[r2SCAN+U] O8TiV6 (I-42m): volume = 10.5 Å³ per atom
[r2SCAN meta-GGA] B5BeV2 (Cm): volume = 8.0 Å³ per atom
[HSEsol] AgPt2ScSn3Zr2 (Imm2): volume = 21.2 Å³ per atom
[r2SCAN meta-GGA] Ca2NNa5 (R-3m): volume = 31.5 Å³ per atom
[r2SCAN meta-GGA] zinc metasilicate (P2_1): volume = 13.1 Å³ per atom [expt.: ZnSiO3 (C2/c): volume = 11.05 Å³/atom (diffraction)]
[r2SCAN meta-GGA] CaCeN2 (I4_1/amd): volume = 15.6 Å³ per atom
[r2SCAN meta-GGA] Au4Cu9Sr (I4/mcm): volume = 15.4 Å³ per atom
[r2SCAN meta-GGA] GaMnY (Imma): volume = 19.6 Å³ per atom
[r2SCAN+rVV10] Nd2(XeF2)5(AsF6)6 (C2/m): volume = 16.4 Å³ per atom
[r2SCAN+rVV10] BaSnV2O7 (Pc): volume = 15.6 Å³ per atom
[r2SCAN meta-GGA] O10SbV3 (P1): volume = 10.6 Å³ per atom
[r2SCAN meta-GGA] AlNb2Zn5 (P4/mmm): volume = 14.9 Å³ per atom
[r2SCAN meta-GGA] Al10Li5N20Nb3V2 (P2_1): volume = 11.1 Å³ per atom
[r2SCAN meta-GGA] SSe2 (P2_1/c): volume = 29.6 Å³ per atom
[r2SCAN meta-GGA] Cs9Mg4P4 (Cmmm): volume = 63.2 Å³ per atom
[r2SCAN+U] CuBe3AlO5 (R3m): volume = 8.0 Å³ per atom
[r2SCAN meta-GGA] GaHLi3 (Pm-3m): volume = 12.6 Å³ per atom
[HSE06 hybrid DFT] Ge2N6Sr5 (C2/c): volume = 17.3 Å³ per atom
[r2SCAN meta-GGA] Hf3Ir2Os4Sc3 (Pmm2): volume = 16.8 Å³ per atom
[r2SCAN meta-GGA] calcium nitride (Pbca): volume = 17.7 Å³ per atom
[r2SCAN meta-GGA] Co2Se3Sn3 (R-3): volume = 20.8 Å³ per atom
[r2SCAN+U] F3Fe2O (Amm2): volume = 11.6 Å³ per atom
[HSE06 hybrid DFT] BaBiKO7U (Ama2): volume = 15.8 Å³ per atom
[r2SCAN meta-GGA] PtCdAs2P4 (Pnnn): volume = 20.1 Å³ per atom